Computed values

Q: What does DFT-PBEsol give for monoclinic Sr₆Ru₂ZnO₁₂ (C2/m, monoclinic) ((001)-plane biaxial strain: +2.4%, cell clamped out of plane)?
A: The E(ε) − E(0) is 12.31 meV per atom and the average in-plane stress (tensile positive) is 5.968 GPa.

Q: What does revPBE give for tetragonal NbP (I4₁md, tetragonal) (remark: without LO-TO splitting)?
A: The ω_max(Γ) is 378 cm^-1.
Measurements on it find a highest zone-centre phonon of 389.2 cm⁻¹ (non-centrosymmetric body-centred tetragonal (NbAs type), single crystal, 300 K, polarized micro-Raman).

Task: estimate the DFT-r2SCAN result for CsCl-type MgPd.
Answer: mean density of states in a window of roughly ±0.2 eV centred on EF 0.430 states/eV per atom and average Fermi velocity 8.348 10⁵ m/s

Task: estimate the DFT-r2SCAN result for hexagonal MnFe₃ (P6̄m2, hexagonal).
Answer: volume per atom 10.0 Å^3/atom

Q: What does DFT-PBEsol give for rhombohedral Co₅Pd (R32, rhombohedral) (-1% strain applied along the [11̄00] axis)?
A: The net magnetization is 1.44 μ_B/atom.

Task: estimate the AIREBO (force field) result for a 2D sheet of C (uniaxial strain εyy = -2%, y in-plane and ⊥ shortest lattice vector).
Answer: wavenumber of the lowest-lying optical phonon at the Brillouin zone centre (negative if imaginary) 522.1 cm^-1

Q: What does DFT-PBE give for a 2D sheet of NiO?
A: The mean density of states in a window of roughly ±0.4 eV centred on EF is 0.840 states/eV per atom, the DOS spin polarization near EF is -49.49 %, the maximum zone-centre phonon frequency ω_max of the modelled cell is 552.2 cm^-1 and the max. atomic spin moment ms is 0.972 Bohr magnetons.

Task: estimate the vdW-DF result for tetragonal RbK₂Mn₂F₇ (I4/mmm, tetragonal) ((001)-plane biaxial strain: +1.5%, cell clamped out of plane) (remark: not the ground state).
Answer: max. atomic spin moment ms 4.636 Bohr magnetons

Task: estimate the DFT (LDA) result for rhombohedral Ga₄I₇ (R3̄m, rhombohedral) (cell parameters taken from Ga₄Br₇).
Answer: electron effective mass m* 0.20 m_0

Q: What does DFT (LDA) give for cubic AuSiAs (F4̄3m, cubic) (cell parameters taken from NiSiAs) (remark: doubtful)?
A: The mean density of states in a window of roughly ±0.2 eV centred on EF is 0.131 states/eV per atom.

Task: estimate the DFT-r2SCAN result for orthorhombic SnSi₂C₃ (Imm2, orthorhombic) (remark: doubtful: it includes the strain energy of another functional's geometry).
Answer: ΔHf 0.05 eV per atom

Q: What does HSE06@PBE give for trigonal ordered WS₁.₇₅Se₀.₂₅ (P3m1, trigonal) (-3% strain along [112̄0], no Poisson relaxation)?
A: The theoretical electronic band gap is 1.34 eV.